Simulation summary

With HSE06, we obtain for BiSc(PO4)2 [I-4m2] a computed band-gap energy of 4.87 eV.
Calculations on Sr5P8 (strontium phosphide) [C2/m] with r2SCAN+rVV10 yield an elastic shear modulus of 35 GPa and an elastic modulus (E) of 86 GPa.
With r2SCAN with independent particles and HSE06's gap, at 589 nm, we obtain for wurtzite-derived zinc silicon nitride a birefringence Δn at 589 nm for a photon energy below the direct gap of 0.033 and a refractive index at 589 nm (for photon energies below the direct gap) of 2.14.
With r2SCAN, we obtain for the (110) facet of La3B2N4 [Immm] a surface energy of 1.06 J m⁻².
Calculations on In2SnSe (indium tin selenide) [I-42d] with r2SCAN yield a phonon MFP at 50% of cumulative κL at 300 K from the Boltzmann transport equation with r2SCAN of 97.6 nm and a relative weight of four-phonon processes in the scattering of heat-conducting phonons at 300 K (r2SCAN Boltzmann transport) of 17.0 %.
With r2SCAN, we obtain for the (101) facet of intermetallic MgIrIn5 [P4/mmm] an electron work function of 3.83 eV.
With r2SCAN, we obtain for ordered Mg0.5Zn0.5S [Pna21] (temperature: 300) a lattice contribution to the thermal conductivity at 300 K, maximized over direction (Boltzmann equation, r2SCAN functional) of 13.69 W/m·K, an average lattice thermal conductivity κL at 300 K without isotope scattering (Boltzmann transport equation, r2SCAN) of 13.01 W/m·K, a relative weight of four-phonon processes in the scattering of heat-conducting phonons at 300 K (r2SCAN Boltzmann transport) of 8.0 %, a phonon MFP at 50% of cumulative κL at 300 K from the Boltzmann transport equation with r2SCAN of 183.2 nm, an aa component of the lattice thermal conductivity tensor at 300 K (BTE with r2SCAN force constants) of 11.75 W/m·K and a lattice contribution to the thermal conductivity along b at 300 K (Boltzmann transport, r2SCAN meta-GGA) of 12.34 W/m·K.
Calculations on NaCl-type scandium arsenide with PBEsol yield a B0 of 93 GPa.
With r2SCAN, we obtain for Zr3Mn2Ga6 [Pmmn] a largest atom-resolved magnetic moment of 3.49 Bohr magnetons, a volume magnetization μ0M of 0.00 T, a magnitude of the spin polarization at the Fermi level of 0.00 % and a ferromagnetic stabilization energy relative to the lowest competing magnetic order of -28 meV per magnetic atom.
Calculations on Pb2B2O5 [P1] with r2SCAN yield an electronic dielectric constant of 4.27.
With r2SCAN, we obtain for the (013) facet of ordered Ge0.1875Si0.8125 [P1] (remark: may be polar) a surface energy of 1.57 J m⁻².
With Boltzmann equation in r2SCAN, with Ba's mass set to 300, we obtain for Ba2SnSe3F2 [Pnma] (temperature: 300, mass of: Ba, mass: 300.0) a r2SCAN Boltzmann-transport lattice thermal conductivity κ_lat at 300 K, averaged over x, y and z, with the mass of one element artificially changed of 1.32 W/m·K, a phonon thermal conductivity κph in the highest-κ direction at 300 K, from the Boltzmann equation with r2SCAN and a modified mass for one element of 1.57 W/m·K, a κ_lat along the lowest-conductivity axis (T = 300 K, BTE, r²SCAN, mass of one atomic species changed) of 1.19 W/m·K, a κ_lat anisotropy ratio (max/min) at 300 K from the r2SCAN phonon BTE with mass substitution on a single element of 1.31, a κ_lat (avg., isotopically pure, 300 K, r2SCAN-BTE, mass of one element modified) of 1.34 W/m·K and a mean relative phonon linewidth at 300 K (BTE, r2SCAN, one element's mass changed) of 2.36 %.
With r2SCAN, we obtain for intermetallic ZnIn [Cmcm] (spin-orbit: if heavy) a line resistivity at 8 nm linewidth and 300 K (square cross-section, r2SCAN with any spin-orbit coupling correction) of 20.1 μΩ-cm.
Calculations on Sc2AsSe [I41/amd] with r2SCAN, from the optical spectrum yield a free-carrier plasma energy of 4.36 eV.
With Boltzmann equation in r2SCAN+rVV10, with Sr's mass set to 40.1, we obtain for Sr2Ca2As2O [I4/mmm] (temperature: 300, mass of: Sr, mass: 40.1) a share of κ_lat due to interband phonon tunnelling at 300 K (r2SCAN, Boltzmann equation, mass substitution on one element) of 3.46 %, a four-phonon contribution to the total scattering rate of heat-carrying phonons at 300 K with one element's mass modified (BTE, r2SCAN) of 14.7 %, a phonon mean free path at 50% cumulative lattice thermal conductivity at 300 K (BTE, r2SCAN, one element's mass changed) of 21.9 nm, a lattice thermal conductivity along the a axis at 300 K from the Boltzmann transport equation in r2SCAN with the atomic mass of one element changed of 5.98 W/m·K, a b-axis lattice thermal conductivity at 300 K (BTE, r2SCAN) with the atomic mass of one element changed of 5.98 W/m·K and a phonon thermal conductivity in the c direction at 300 K from the BTE with r2SCAN force constants and one element assigned a different mass of 3.79 W/m·K.
Calculations on Cd2Ru2O7 (cadmium ruthenium oxide) [Fd-3m] with r2SCAN yield a ρ of 6.88 g/cm3, an energy relative to competing phases of -99 meV per atom and a cohesive energy of the solid of 4.36 eV atom⁻¹.
With DFT (HSE06), we obtain for V4O7 [P-1] (start: HSE06) a HSE06 starting-point band gap for G0W0 of 0.92 eV.
With r2SCAN+rVV10, we obtain for KLaTe2 (potassium lanthanum telluride) [R-3m] a ρ of 4.69 g/cm3, an energy relative to competing phases of -90 meV per atom and a cohesive energy of the solid of 4.28 eV atom⁻¹.
With r2SCAN+U, we obtain for GeV3O9 [Cc] an elastic shear modulus of 32 GPa and an elastic modulus (E) of 80 GPa.
With r2SCAN+rVV10, with independent particles, we obtain for intermetallic Pt7Cu5 [C2/m] a film extinction coefficient at 365 nm of 2.81 and a film RI at 365 nm of 1.61.
With r2SCAN+rVV10, for the best-conducting or the mean polarisation, we obtain for Y2SnSb (yttrium tin antimonide) [Cmcm] (remark: above a zero of ε1 at 0.76 eV that is too damped to count) a lowest plasmon resonance energy (max-conductivity or avg. polarization) of 14.47 eV.
With r2SCAN+rVV10, we obtain for LuMoO4 (lutetium molybdenum oxide) [P-1] a static dielectric constant κ of 17.8.
With Boltzmann equation in the hybrid HSE06, with Cd's mass set to 65.4, we obtain for ordered Cd0.2Zn0.8Te [I-4] (temperature: 300, mass of: Cd, mass: 65.4) a relative coherence contribution to the lattice thermal conductivity at 300 K (BTE, HSE06, mass of one element modified) of 1.11 %, a proportion of heat-carrying phonon scattering due to 4-phonon interactions at 300 K (Peierls-Boltzmann equation, HSE06 hybrid functional, one element assigned a different mass) of 17.6 %, a phonon mean free path at 50% cumulative lattice thermal conductivity at 300 K (BTE, HSE06, one element's mass changed) of 365.8 nm, a lattice thermal conductivity along the a axis at 300 K from the Boltzmann transport equation using HSE06, with the mass of one element altered of 12.85 W/m·K, a lattice thermal conductivity along the b axis at 300 K from the Boltzmann transport equation in HSE06 with the atomic mass of one element changed of 12.85 W/m·K and a κph parallel to c at 300 K from the Peierls–Boltzmann equation at the HSE06 level, with one element assigned a different mass of 12.73 W/m·K.
Calculations on low-temperature Ru2Ge3 with Boltzmann equation in r2SCAN yield an off-diagonal share of the lattice thermal conductivity at 300 K from r2SCAN Boltzmann transport of 20.57 %, a lattice thermal conductivity anisotropy ratio κ_max/κ_min at 300 K (BTE, r2SCAN) of 1.37, a lowest directional κL at 300 K (r2SCAN, phonon BTE) of 2.33 W/m·K, a ⟨Γ/ω⟩ (phonon BTE, r2SCAN, 300 K) of 1.56 %, an average κL at 300 K (BTE, r2SCAN) of 2.69 W/m·K and an average lattice thermal conductivity at 300 K for a grain size of 50 nm (r2SCAN) of 1.8 W/m·K.
With the Bethe-Salpeter equation for an X-ray absorption spectrum (on r2SCAN's bands), we obtain for SnW2O8 [C2/c] (remark: at one of O's 4 sites) a X-ray absorption cross section at the first maximum of the oxygen K edge from the Bethe–Salpeter equation of 1.65 Mb.
With r2SCAN, we obtain for YGe2 (yttrium germanide) [Cmmm] a heat of formation of -0.61 eV atom⁻¹.
Calculations on yttrium diselenide (YSe2) [Immm] with r2SCAN yield a magnetization M of 0.00 μ_B/atom.
Calculations on beta-lithium phosphate with r2SCAN+rVV10 yield a heat of formation of -2.62 eV atom⁻¹. In experiments on it, the formation enthalpy is -2096 kJ/mol (powder, 298.15 K, evaluated thermochemical data).
Calculations on Sr2SiS4 [P21/m] with G0W0 with spin-orbit coupling yield a computed band-gap energy of 4.88 eV. As measured, it has a band gap of 4.35 eV (monoclinic P21/m, powder, diffuse reflectance).
Calculations on intermetallic Rb3Au4 [Cmcm] with a search for other structures (r2SCAN+rVV10, from learned potentials' guesses) yield an energy of the lowest competing structure found in a search relative to this crystal of 9 meV per atom.
Calculations on the (11-24) facet of Sr3SbBO3 [P63/mmc] with r2SCAN+rVV10 yield a surface energy of 1.01 J m⁻².
Calculations on ScZr2N3 (scandium zirconium nitride) [I4/mmm] with r2SCAN with the coupling to phonons yield a γ (r2SCAN) of 5.23 mJ/(mol K²).